{"compound": "cobalt tin sulfide (Co3Sn2S2)", "space_group": "R-3m, rhombohedral", "system": "biaxial ε∥ = +3%, (10-10) plane", "experiment": "unstrained Co3Sn2S2 (shandite, R-3m): saturation moment per atom = 0.12 μB (single crystal, 5 K, VSM hysteresis loop with fit)", "method": "DFT-PBE", "net spin moment [μ_B/atom]": 0.14}